First-principles data

Q: What does the study of a defect (r2SCAN, against HSE06's band edges) give for interstitial N in SnWO4 in Pnna?
A: The defect formation energy at mid-gap under the most favorable growth conditions is 4.57 eV and the interstitial E_f at EF = Eg/2 (elemental chemical potential) is 3.54 eV.

Task: estimate the DFT (r2SCAN) result for Cu3AuGa in Pnma.
Answer: net spin moment 0.00 μB per atom

Q: What does hybrid DFT (HSE06) give for O5 Pr2 S2 Ti2 in I4/mmm, no. 139 (remark: 4f levels left out)?
A: The calculated band gap is 2.06 eV.

Q: What does hybrid DFT (HSE06) give for SNAS (Sr₃Al₃NbSi₂O₁₄)?
A: The E_form is -3.13 eV/atom.

Task: estimate the DFT (r2SCAN) result for interstitial He (Heᵢ) in Ni3 Si4 Zr2 in Cmce, no. 64.
Answer: Eb of one added He atom -3.69 eV, V(host + one He atom) − V(host) 8.0 Å^3 and change in total magnetization of the cell upon insertion of one He atom 0.00 μB

Task: estimate the HSE06 with spin-orbit coupling where it matters, averaged at 300 K, over all directions result for Ag2 Se3 Sn1 Te1 Zn1 in Cm, no. 8.
Answer: avg. mh* at the HSE06 level 0.39 m₀

Task: estimate the the study of doping limits (r2SCAN, against HSE06's band edges) result for ABW-type RbAlSiO₄.
Answer: E_CBM − E_pin for n-type doping 0.00 eV and Fermi-level limit for hole doping, measured upward from the top of the valence band 1.36 eV

Task: estimate the r2SCAN0 result for CaMg3O4 in Cmmm.
Answer: calculated direct gap Eg^dir 7.27 eV, D_calc 3.57 g cm⁻³ and energy above the convex hull of competing phases 106 meV/atom

Q: What does DFT (r2SCAN) give for BaAg2 in P6/mmm?
A: The shear modulus of elasticity is 16 GPa and the Young's modulus E is 43 GPa.

Task: estimate the DFT (r2SCAN) result for P3 Sc4 Te1 in R-3m, no. 166.
Answer: shear modulus of elasticity 64 GPa and Young's modulus E 156 GPa

Q: What does DFT (r2SCAN) give for N5 Na1 Ta3 in Cmcm, no. 63?
A: The D_calc is 9.98 g cm⁻³, the energy above the convex hull of competing phases is 40 meV/atom, the cohesive energy is 6.58 eV/atom and the DOS at the Fermi level is 0.26 per eV per atom.

Q: What does revTPSS give for Al1 N2 Zr4 in P6₃/mmc, no. 194 (remark: the magnetic order is undecided)?
A: The net spin moment is 0.07 μB per atom.

Q: What does DFT (r2SCAN) give for Ga3 Nd1 Zn1 in I-4m2, no. 119?
A: The average volume per atom is 19.1 Å³/atom.

Task: estimate the an optimally tuned hybrid (PBE-based) result for CsCuSe in Pmma.
Answer: tuned short-range exact-exchange mixing parameter 36.8 % and mean-square spread of the Wannier orbital chosen for optimal tuning 2.95 Å²

Task: estimate the DFT (r2SCAN) result for scheelite-type NdAsO₄.
Answer: bulk modulus K 149 GPa

Task: estimate the hybrid DFT (HSE06) result for Ba1 Cu2 Se4 Sn1 in Ama2, no. 40.
Answer: calculated direct gap Eg^dir 1.54 eV and calculated Eg (with SOC) 1.47 eV
As measured, it has a band gap of 1.72 eV (powder) and a band gap of 1.72 eV (orthorhombic).